Computed values

formula; space group; system; functional; remark; result; expt.
La4O4TeSe; P4/mmm; -; r2SCAN; -; E_f -3.3 eV/atom; -
MgNiSi2O6; P21/c; -; r2SCAN+U; -; "ρ 3.78 g/cm3; energy above the lowest-energy combination of other phases 10 meV atom⁻¹"; -
tetragonal CuNi₃Zn₄; I4/mmm; (110) surface plane, spin-paired calculation; r2SCAN; -; surface energy 1.8 J/m²; -
Be8Se3S5; Cm; (110) surface; r2SCAN; -; surface energy 0.6 J/m²; -
W3Ge; I4/mmm; -; r2SCAN+rVV10; -; theoretical Eg 0.0 eV; -
PON; I212121; -; r2SCAN; -; E_f -1.3 eV/atom; PON (alloy, I-42d): formation enthalpy = -371.7 kJ/mol, or -1.284 eV/atom (298 K, high-temperature solution calorimetry in sodium molybdate melt)
tetragonal CaKNi₄P₄; P4/mmm; -; r2SCAN; -; volume per atom 16 Å³ per atom; -
cubic MgNY₃; Pm3̄m; -; r2SCAN; -; total magnetic moment per atom 0.0 μB per atom; -
trigonal Nd₂O₁₂Pa₃Sm; P3̄m1; -; r2SCAN; -; bulk modulus K 197 GPa; -
cubic AlGeLaO₆Sr; F4̄3m; -; G0W0 from r2SCAN (with r2SCAN's spin-orbit coupling added); -; "theoretical spin-orbit-corrected G0W0 minimum direct gap 6.02 eV; theoretical direct QP gap minus fundamental QP gap (G_0W_0, SOC included) 0.00 eV"; -
hexagonal BNi₆P₂; P6̄; -; r2SCAN; -; E_f -0.4 eV/atom; -
cubic La₄LiTl₃; Im3̄m; (110) surface plane; RPBE; on the LiLa2Tl side of (110), nearest to Li; Ea(N₂(g) dissociative adsorption, RPBE) 0.04 eV; -
hexagonal Ag₂As₃Li₇; P6₃/mcm; -; r2SCAN+rVV10; -; volume per atom 16 Å³ per atom; -
trigonal Al₂GeS₄; P3̄m1; -; G0W0 with spin-orbit coupling; -; theoretical Eg 2.3 eV; -
rhombohedral B₂LaO₆Y; R3̄; -; an estimate of Ce³⁺'s light (PBEsol ΔSCF and a learned potential's force constants); -; "estimated Ce³⁺ Stokes shift 0.15 eV; estimated FWHM of each of the two Ce³⁺ emission bands at 300 K 168 meV"; -
tetragonal LaMo₂O₈Tl; I4̄; -; HSE06; -; "theoretical minimum direct band gap 3.52 eV; theoretical E_gap with SO coupling 3.32 eV; ρ 5.91 g/cm3; energy above the lowest-energy combination of other phases 38 meV atom⁻¹"; -
Mn5MoO13; P-3; -; r2SCAN+U+rVV10; -; E_f -1.7 eV/atom; -
palladseite (Pd₁₇Se₁₅); -; (100) surface plane; r2SCAN; on the Pd3Se2 side of (100), next to Pd; "dissociation barrier of adsorbed CH₄ (r2SCAN) 0.97 eV; r²SCAN barrier height Eb for dissociative chemisorption of gaseous CH₄ 0.74 eV; DFT-r2SCAN energy of side-by-side CH₄ dissociation products 0.55 eV; energy of the CH₄ dissociation transition state with the r2SCAN functional 0.74 eV"; -
rhombohedral CaMg₄S₅; R3m; -; HSE06+D3; -; volume per atom 18 Å³ per atom; -
monoclinic Sc₄SeTe₄; C2/m; -; r2SCAN+rVV10; -; E_f -1.5 eV/atom; -
monoclinic Lu₄N₁₇Na₂PSi₈; Cm; -; r2SCAN; -; clamped-ion permittivity ε∞ computed with the r2SCAN functional 4.40; -
hexagonal B₄Hf₅Pt₁₅Ru₈; P6̄m2; -; r2SCAN; -; volume per atom 14 Å³ per atom; -
rhombohedral Ru₇TaTi₆; R3̄; (31̄2̄1) surface plane; r2SCAN; -; surface energy 3.0 J/m²; -
Ba5In2NbO10; P4/mmm; -; r2SCAN; -; E_f -2.7 eV/atom; -
tetragonal La₆Pd₇Se₃; P4/mmm; neutral V_Se defect; r2SCAN; -; change in net spin moment caused by a single vacancy 0.00 Bohr magnetons; -
monoclinic Ge₃O₈Ti; C2; -; HSE06; -; E_f -2.0 eV/atom; -
B4 zinc oxide; -; -; the study of doping limits (r2SCAN, against HSE06's band edges); -; "p-type doping limit relative to the valence band maximum 0.02 eV; upper limit of the Fermi level under n-type doping, measured down from the CBM -1.86 eV"; -
triclinic Cd₂FeO₁₄P₄Ru; P1̄; -; r2SCAN+D4; the magnetic order is undecided; "maximum local moment m_max 3.42 Bohr magnetons; magnetisation μ0M 0.00 T; lowest energy among non-FM spin configurations, referenced to FM 0.0 meV per magnetic atom"; -
monoclinic RuSTe; P2₁/c; -; r2SCAN+rVV10; -; "ρ 7.61 g/cm3; energy above the lowest-energy combination of other phases 83 meV atom⁻¹; cohesive energy 4.58 eV/atom"; -
orthorhombic GaMn₅N₂; Cmmm; (010) surface plane; r2SCAN; -; surface energy 1.1 J/m²; -
ScNi4As2; R-3m; (10-17) surface, no spin; r2SCAN; -; work function φ 4.7 eV; -
tetragonal H₄PdRb₂; P4₂/mnm; (201) surface plane; r2SCAN; -; surface energy 0.2 J/m²; -